With r2SCAN+D4, we obtain for a nanosheet of InGaTe$_{2}$ (remark: doubtful) an ionization energy of 5.55 eV.

With r²SCAN, we obtain for ZrTiSiGe in Pm, #6 (1 + 1 superlattice) (remark: doubtful: it includes the strain energy of another functional's geometry) a formation enthalpy of -0.80 eV per atom.

With HSE06, we obtain for chalcopyrite AgAlSe2 in I-42d a theoretical E$_{g}$ of 2.26 eV. As measured, it has a band gap of 2.55 eV.

Calculations on a nanosheet of WS$_{2}$ (two layers, turned 180°, S over S) with LDA yield an interlayer binding energy E$_{b}$ of the two sheets of 0.082 J/m^2.

With PET-OMAD-S (machine-learned potential), we obtain for Hf$_{4}$CN in I$\bar{4}$m2, #119 a V/N of 15.8 Å³ per atom.

Calculations on Mn$_{2}$Fe$_{2}$CoNi in P4mm, #99 (2 + 2 superlattice) with MEAM (force field) yield a V/N of 11.7 Å³ per atom.

Calculations on Cd$_{4}$Zn$_{2}$Se$_{3}$S$_{3}$ in Pm, #6 (1 + 1 superlattice) with revPBE+D3(BJ) (remark: doubtful: it includes the strain energy of another functional's geometry) yield a formation enthalpy of -0.61 eV per atom.

Calculations on Sr2TaSnO6 in P4/mmm with PBEsol yield a density of states N(E) averaged over approximately E$_{F}$ ± 0.4 eV of 0.247 states/eV per atom.

Calculations on a sheet of CdBr2 (two layers, turned 180°, Br over Br) with PBE+D3(BJ) yield an electron affinity χ of 4.07 eV.

With PBEsol, we obtain for V$_{2}$TaTiC$_{4}$ in P2/c, #13 (2 + 2 superlattice) (remark: doubtful: it includes the strain energy of another functional's geometry) a formation enthalpy of -0.71 eV per atom.

With PBE+SOC, we obtain for W in Im-3m a theoretical E$_{g}$ of 0.00 eV. When it is measured, the band gap is 0 eV (a metal, no gap).

Calculations on BaEuCoAgAs$_{2}$ in Pmm2, #25 (1 + 1 superlattice) with MACE-MPA-0 (machine-learned potential) yield a formation enthalpy of -0.61 eV per atom.

With PBEsol, we obtain for ScAlB2N4 in P3m1 (1 + 1 superlattice) a formation enthalpy of -0.92 eV per atom.

With PET-OMat-S (machine-learned potential), we obtain for BAlSbAs in Pm, #6 (3 + 3 superlattice) a formation enthalpy of 0.19 eV per atom.

Calculations on ZrSe$_{2}$ in P$\bar{3}$m1, #164 with PBE+D3(BJ) yield an a of 3.737 Å, a c of 6.033 Å, a calculated density of 5.672 g/cm3, an avg. NN distance r$_{NN}$ of 2.686 Å and a mean Zr–neighbor distance (6 nearest neighbors) of 2.686 Å. In the lab, ZrSe2 (P-3m1) shows a = 3.77, c = 6.14 Å (CdI2 type) and a density of 5.47 g/cm³.

Calculations on YScAl2N4 in Cm with r²SCAN yield a calculated density of 4.605 g/cm3, an avg. NN distance r$_{NN}$ of 2.058 Å, an a of 10.28 Å, a lattice parameter b of 3.076 Å, a c of 5.611 Å and a cell angle beta (conventional cell) of 97.57 deg.